Task: estimate the PBEsol result for half-Heusler MgCuBi (space group F$\bar{4}$3m) (under biaxial strain of +2.25% in the (110) plane).
Answer: volumetric mass density 7.546 g/cm3, avg. NN distance r$_{NN}$ 2.746 angstrom, shortest Bi–X distance (X in the first shell) 2.745 angstrom, maximum first-shell bond length around bismuth 2.793 angstrom and out-of-plane strain ε$_{⊥}$ for the (110) orientation -1.738 %

Q: What does PBEsol give for tetragonal Ge (space group I4/mmm)?
A: The volumetric mass density is 6.534 g/cm3, the avg. NN distance r$_{NN}$ is 2.905 angstrom, the lattice parameter a is 3.565 angstrom, the c-axis lattice parameter is 2.905 angstrom and the mean bond length between the Ge site and its 14 nearest neighbours is 3.096 angstrom.
In the lab, Ge (fcc, Fd-3m) shows a density of 5.32 g/cm³ (293 K).

Task: estimate the PBE result for cubic CsO$_{4}$Cl (under biaxial strain of +2.4% in the (001) plane).
Answer: volumetric mass density 2.820 g/cm3, avg. NN distance r$_{NN}$ 1.784 angstrom, shortest Cs–X distance (X in the first shell) 3.368 angstrom, maximum first-shell bond length around cesium 3.503 angstrom and out-of-plane strain ε$_{⊥}$ for the (001) orientation -1.171 %
In experiments on unstrained CsO4Cl (Pnma), the density is 3.317 g/cm³ (277 K).

Task: estimate the PBE result for SrPbTi2O6 (space group P4/mmm) (P4/mmm order with 33% unlike pairs).
Answer: volumetric mass density 6.526 g/cm3 and avg. NN distance r$_{NN}$ 2.136 angstrom

Task: estimate the PBE result for rhombohedral CdPbSTe (space group R3m).
Answer: volumetric mass density 5.485 g/cm3, avg. NN distance r$_{NN}$ 2.722 angstrom, lattice parameter a 4.788 angstrom and mean bond length between the Pb site and its 4 nearest neighbours 2.924 angstrom

Task: estimate the PBEsol result for HfSi2N4 (space group Cc).
Answer: volumetric mass density 6.513 g/cm3, avg. NN distance r$_{NN}$ 1.761 angstrom, lattice parameter a 6.202 angstrom, b lattice parameter 9.590 angstrom, c-axis lattice parameter 5.681 angstrom and lattice angle β of the conventional cell 118.7 deg

Task: estimate the PBE result for monoclinic LiAuS$_{2}$ (space group C2/c).
Answer: volumetric mass density 5.479 g/cm3, avg. NN distance r$_{NN}$ 2.398 angstrom, lattice parameter a 12.29 angstrom, b lattice parameter 4.355 angstrom, c-axis lattice parameter 6.319 angstrom and lattice angle β of the conventional cell 106.1 deg

Q: What does PBEsol give for cubic TiO (space group Fm$\bar{3}$m)?
A: The volumetric mass density is 5.609 g/cm3, the avg. NN distance r$_{NN}$ is 2.114 angstrom, the lattice parameter a is 4.229 angstrom and the mean bond length between the Ti site and its 6 nearest neighbours is 2.114 angstrom.
Experiment gives it a density of 4.93 g/cm³ (cubic) and a = 4.293 Å (diffraction).

Task: estimate the PBEsol result for orthorhombic NaTlZn$_{2}$Br$_{6}$ (space group Pmm2) (at a pressure of 5 GPa).
Answer: volumetric mass density 5.660 g/cm3, avg. NN distance r$_{NN}$ 2.532 angstrom and mean bond length between the Br site and its 2 nearest neighbours 2.549 angstrom

Task: estimate the PBE result for CsCl-type RuSi (space group Pm-3m) (at 4.5 GPa).
Answer: volumetric mass density 8.619 g/cm3, avg. NN distance r$_{NN}$ 2.528 angstrom and minimum pair distance r$_{min}$ around Ru sites 2.528 angstrom
In the lab, RuSi (β, B2, Pm-3m) at ambient pressure shows a density of 8.5 g/cm³.

Task: estimate the r2SCAN result for V2SeS (space group Imm2).
Answer: volumetric mass density 6.173 g/cm3, avg. NN distance r$_{NN}$ 2.432 angstrom, lattice parameter a 3.231 angstrom, b lattice parameter 6.335 angstrom, c-axis lattice parameter 5.597 angstrom and mean bond length between the V site and its 6 nearest neighbours 2.447 angstrom

Q: What does PBEsol give for HfZr2Se6 (space group P-3m1)?
A: The volumetric mass density is 6.805 g/cm3, the avg. NN distance r$_{NN}$ is 2.762 angstrom, the lattice parameter a is 4.332 angstrom, the c-axis lattice parameter is 12.53 angstrom and the mean bond length between the Se site and its 4 nearest neighbours is 2.823 angstrom.